{"compound": "K2OsMoO6", "space_group": "P4/mmm", "method": "PBE", "average volume per atom [Å³/atom]": 12.2}
{"compound": "Mg4SeTe3", "space_group": "P3m1", "method": "HSE06@PBE", "calculated minimum direct energy gap [eV]": 2.887}
{"compound": "TaNb2N3", "space_group": "P2_1/m", "system": "uniaxially strained by -1% along [001]", "method": "r2SCAN", "average volume per atom [Å³/atom]": 10.7}
{"compound": "CdAl2Te4", "space_group": "Fd-3m", "method": "PBE", "harmonic mean of the directional hole effective masses [mₑ]": 0.421, "modulus of rigidity (Hill average) [GPa]": 18.45, "aggregate Young's modulus Y (VRH) [GPa]": 48.88, "elastic stiffness constant C11 [GPa]": 58.27, "elastic stiffness constant C12 [GPa]": 40.73}
{"compound": "Ta3NbC3Si", "space_group": "Immm", "method": "LDA", "density of electronic states g(E) within roughly 0.2 eV on either side of the Fermi level [states/eV per atom]": 0.432}
{"compound": "HfMoN2", "space_group": "P-3m1", "method": "PBEsol", "average volume per atom [Å³/atom]": 10.7}
{"compound": "TiPtSe4", "space_group": "P2/m", "system": "pressurized to 8 GPa", "method": "r²SCAN+D3(BJ)", "average volume per atom [Å³/atom]": 19.1}
{"compound": "Cd2Mg3S3Se2", "space_group": "R3m", "method": "PET-OMAD-S (machine-learned potential)", "remark": "without LO-TO splitting", "ω_max(Γ) [cm-1]": 376}
{"compound": "RbCdScN2", "space_group": "P-4m2", "method": "LDA", "static relative permittivity": 12.6}
{"compound": "Pb3Ge3WO12", "space_group": "R3", "system": "under biaxial strain of +2% in the (0001) plane, other dimensions fixed", "method": "PBE0@PBE", "calculated minimum direct energy gap [eV]": 5.910}
{"compound": "NbW", "space_group": "Pm-3m", "method": "SCAN", "density of electronic states g(E) within roughly 0.2 eV on either side of the Fermi level [states/eV per atom]": 0.547, "average Fermi velocity [10⁵ m/s]": 8.701}
{"compound": "YInAlN3", "space_group": "I4mm", "system": "pressurized to 10 GPa", "method": "PBE0@PBE", "calculated electronic band gap [eV]": 2.84}
{"compound": "monoclinic Na2CO3", "method": "r2SCAN", "lowest Γ-point phonon frequency excluding acoustic modes (imaginary reported as negative) [cm-1]": -57.90, "mean high-frequency relative permittivity": 2.273, "static refractive index n(0) averaged over directions": 1.508, "observed": "refractive index 1.535 (powder)"}
{"compound": "MgHg3ZnTe5", "space_group": "Imm2", "method": "PET-OMAD-S (machine-learned potential)", "average volume per atom [Å³/atom]": 33.0}
{"compound": "Al2NbSbO8", "space_group": "Cm", "method": "optB88-vdW", "remark": "doubtful: it includes the strain energy of another functional's geometry", "formation energy from the elements [eV/atom]": -2.64}
{"compound": "Ta2O5", "space_group": "I4/mmm", "method": "LDA", "average volume per atom [Å³/atom]": 18.5, "observed": "Ta2O5 (Pmmm): volume 12.73 Å³/atom (diffraction)"}
{"compound": "CsAu3Se2", "space_group": "P-3m1", "system": "-0.75% biaxial strain in the (10-10) plane", "method": "PBEsol", "calculated minimum direct energy gap [eV]": 1.726}
{"compound": "BiSbSe3", "space_group": "R3m", "method": "LDA", "formation energy from the elements [eV/atom]": -0.28}
{"compound": "Pt10Zn3Sn3", "space_group": "Amm2", "system": "-1.2% isotropic strain within the (100) plane", "method": "PBEsol", "ΔE vs. the undeformed cell [meV/atom]": 3.317, "average in-plane stress (tensile positive) [GPa]": -2.814}
{"compound": "ScGaAl2N4", "space_group": "P4mm", "method": "PBE", "cell length a [Å]": 3.030, "unit cell dimension c [Å]": 8.428, "ρ_calc [g/cm3]": 4.821, "mean nearest-neighbor separation [Å]": 2.022, "smallest first-neighbour distance of gallium [Å]": 2.051, "longest Ga–neighbour distance in the first coordination sphere [Å]": 2.300}
{"compound": "TlSr2AsCl2", "space_group": "P-6m2", "method": "r2SCAN", "density of electronic states g(E) within roughly 0.2 eV on either side of the Fermi level [states/eV per atom]": 0.638}
{"compound": "beta-SnS", "system": "uniaxially strained by +0.8% along [001]", "method": "rev-vdW-DF2", "average volume per atom [Å³/atom]": 24.2, "observed": "unstrained SnS (Pnma): volume 24.19 Å³/atom (diffraction)"}
{"compound": "MgZn3O4", "space_group": "Amm2", "system": "uniaxially strained by +0.75% along [001]", "method": "PBE", "ΔE vs. the undeformed cell [meV/atom]": 0.219, "σ (uniaxial, tension positive) [GPa]": 0.856}
{"compound": "CuTlO2", "space_group": "R-3m", "method": "PBEsol", "calculated electronic band gap [eV]": 0.00}
{"compound": "InGa2Al3P6", "space_group": "P31m", "method": "PBE", "lowest Γ-point phonon frequency excluding acoustic modes (imaginary reported as negative) [cm-1]": 83.82, "mean high-frequency relative permittivity": 9.301, "static refractive index n(0) averaged over directions": 3.050}
{"compound": "Au4In7Sb", "space_group": "Amm2", "system": "pressurized to 1 GPa", "method": "LAK", "calculated electronic band gap [eV]": 0.00}
{"compound": "InGa5As2Sb4", "space_group": "P3m1", "method": "r2SCAN", "formation energy from the elements [eV/atom]": -0.28}
{"compound": "tetragonal HfO2", "method": "LDA+U", "remark": "doubtful", "harmonic mean of the directional hole effective masses [mₑ]": 1.624}
{"compound": "zinc-blende ZnS", "space_group": "F-43m", "system": "+2.4% biaxial strain in the (001) plane", "method": "PBEsol", "average volume per atom [Å³/atom]": 19.6, "observed": "unstrained ZnS (F-43m): volume 20.51 Å³/atom (diffraction)"}
{"compound": "CdZnGa4O8", "space_group": "F-43m", "system": "pressurized to 5 GPa", "method": "HSE06@PBE", "calculated electronic band gap [eV]": 3.78}
{"compound": "TiMoS4", "space_group": "P-6m2", "method": "PBE+D3(BJ)", "D(EF) [states/eV per atom]": 0.234}
{"compound": "Cu2WS2Se2", "system": "2D sheet, ε_biax = -0.8% in plane", "method": "PBE", "remark": "doubtful", "ionization potential [eV]": 5.52}